Simulation summary

At the DFT (PBE) level, wurtzite aluminum monophosphide shows an average volume per atom of 21 Å³/atom.
According to r2SCAN meta-GGA, monoclinic ZrTi₃Si₃Ge (#6) ((001)-plane biaxial strain: -2.4%) has an average volume per atom of 15 Å³/atom.
According to GW (G₀W₀@PBE), marcasite-type RuP2 (Pnnm) (remark: doubtful: the step to a band edge, which was taken from another method's bands, may not hold here) has a calculated electronic band gap of 0.6 eV. Measurements on it find a band gap of 1.0 eV (powder, 300 K, handbook value).
At the DFT (PBEsol) level, cubic trigermanium tetranitride (#220) ((111)-plane biaxial strain: +0.75%) shows an average volume per atom of 11 Å³/atom.
At the revPBE level, tetragonal strontium titanium trioxide (#99) shows an average volume per atom of 13 Å³/atom. Experimentally, SrTiO3 (Pm-3m) has a volume of 11.85 Å³/atom (diffraction).
According to PET-OMat-S (machine-learned potential), orthorhombic MnCoPtNi₅ (#71) has an average volume per atom of 12 Å³/atom.
According to r2SCAN meta-GGA, hexagonal Ti₂MoAlC₂ (#186) (P = 2.5 GPa) has an average DOS within approximately ±0.4 eV of the Fermi level of 0.332 states/eV per atom.
At the DFT (PBEsol) level, HfCo5NiGe6 (Cmm2) shows a longest Ge bond length in the first coordination shell of 2.623 Å.
According to DFT-LDA, antiperovskite Ca3SnO (Pm-3m) (+2.25% uniaxial strain along [001]) has a strain energy of 3.621 meV/atom and a uniaxial stress (+ tensile, − compressive) of 2.374 GPa.
According to PW91, a nanosheet of dibismuth tritelluride (biaxial in-plane strain ε = +1%) has a calculated minimum direct band gap of 1.230 eV.
According to r2SCAN meta-GGA, hexagonal NbW₄MoC₆ (#187) has an average DOS within approximately ±0.4 eV of the Fermi level of 0.257 states/eV per atom.
At the DFT (PBEsol) level, trigonal AuCuSbBi (#156) (remark: doubtful) shows an average Fermi velocity of 8.152 10⁵ m/s.